First-principles data

Formula	Symmetry	System	Functional	Result	experimental value
monoclinic RuZrCoO6	P2_1/c	-	r2SCAN+U	theoretical density 6.25 g cm⁻³; formation energy with respect to competing phases 62 meV per atom	-
monoclinic WTaTe5	P2_1/m	no spin	r2SCAN+rVV10	V/N 27.4 Å^3/atom	-
monoclinic ZrAsF	P2	-	r2SCAN+rVV10	magnetization M 0.00 Bohr magnetons per atom	-
hexagonal V3BeN4	P6_3mc	-	DFT (r2SCAN)	bulk elastic modulus 305 GPa	-
Th4AuBi2As	P4/mmm	(101) surface	r2SCAN+rVV10	surface formation energy 1.05 J m-2	-
hexagonal CrN (chromium(III) nitride)	P-6m2	-	DFT (r2SCAN)	magnetization M 0.00 Bohr magnetons per atom	-
V3CoNi2Si3	P21/c	(111) surface	DFT (r2SCAN)	surface formation energy 2.55 J m-2	-
tetragonal TiPtSF6	I-42d	-	r2SCAN+U+rVV10	magnetization M 0.00 Bohr magnetons per atom	-
CaSn3	Pm-3m	-	DFT (r2SCAN)	V/N 26.6 Å^3/atom	volume = 26.49 Å³/atom (diffraction)
tetragonal Fe5Si3	I4/mcm	double counting: fixed, bands: pbesol, kelvin: 600	PBEsol+DMFT at 600 K with a fixed double counting, paramagnetic	gap in the paramagnetic DMFT spectral function 0.0 eV; m*/m_band (DMFT) 2.39; coefficient of the T-linear electronic heat capacity per formula unit in DMFT 77.1 mJ/(mol K²); largest long-lived local moment along one axis in paramagnetic DMFT 1.11 μB; largest DMFT instantaneous local moment m_inst along the spin quantisation axis 1.99 μB	Fe5Si3 (P63/mcm): band gap = 0 eV (metallic, no gap)
CaHg2O3	C2/c	-	DFT (r2SCAN)	heat of formation -1.39 eV/atom	-
triclinic MoZr3N5	P-1	-	DFT (r2SCAN)	V/N 11.7 Å^3/atom	-